trigonal Bi4GeTe7 in P-3m1, no. 164 by HSE06+D3 -> E_f -0.2 eV atom⁻¹; vs measured: formation enthalpy -191 kJ/mol, or -0.165 eV/atom (quantitative DTA)
HoCoNi in Imma by DFT (r2SCAN) -> E_f -0.3 eV atom⁻¹
NbBrCl4 in P-1 by r2SCAN+rVV10 -> net spin moment 0.0 μB per atom
tetragonal Sm2Pd2Cd in P4/mbm, no. 127 by r2SCAN+rVV10 -> relative area of the {001} form in the equilibrium morphology 2.1 %
VCo2B4 in Immm, (112) surface by DFT (r2SCAN) -> r2SCAN molecular adsorption energy of H2O -0.74 eV
tetragonal TmCoB in P4/nmm, no. 129, (001) slab by the study of adsorption in HSE06 (starting from r2SCAN's structures) -> ΔE_H* (HSE06) -0.66 eV, ΔE_N* (HSE06) -2.52 eV, HSE06 adsorption energy of H relative to that of N 1.87 eV
tetragonal BiCu3S4 in I-42m, no. 121 by DFT (r2SCAN) -> calculated band gap E_g 0.0 eV
Cd3O2(SO4) in P-1 by HSE06 with spin-orbit coupling -> E_g,dir − E_g (HSE06+SOC) 0.13 eV, HSE06 energy gap without minus with spin-orbit interaction 0.00 eV
orthorhombic TiW in Cmmm, no. 65 by DFT (r2SCAN) -> E_f 0.0 eV atom⁻¹
orthorhombic Sr2Fe2O5 in Fmmm, no. 69 by r2SCANh -> calculated band gap E_g 2.6 eV; vs measured: Sr2Fe2O5 (Ima2): band gap 2.0 eV (film, optical transmission edge)
HgGeSe in P21/m by r2SCAN+rVV10 -> calculated density 8.02 g/cm³, energy relative to competing phases 70 meV per atom, E_coh per atom 2.60 eV atom⁻¹, total DOS at the Fermi energy 0.09 per eV per atom
Cu2MnTe2 in F-43m by DFT (r2SCAN) -> E_f -0.3 eV atom⁻¹
Sc2BiTe in P63/mmc by r2SCAN+rVV10 -> ⟨γ⟩_Wulff 0.873 J m-2, relative area of the most exposed facet family in the Wulff construction 42 %, particle flatness (Wulff model) 1, elongation of the equilibrium morphology 1.17, sphericity of the Wulff shape 0.95, 5 nm particle formation energy -0.937 eV atom⁻¹
triclinic Bi2O2(SO3) in P1, no. 1, no spin by hybrid DFT (HSE06) -> calculated direct gap E_g^dir 3.68 eV, calculated density 7.64 g/cm³
LiNbO3-type zinc metatitanate in R3c, no. 161 by HSEsol -> calculated band gap E_g 4.6 eV; vs measured: ZnTiO3 (R-3): band gap 3.1 eV
orthorhombic GeSe2 (germanium diselenide) in Fdd2, no. 43, (101) slab by DFT (r2SCAN) -> specific surface energy 0.2 J m-2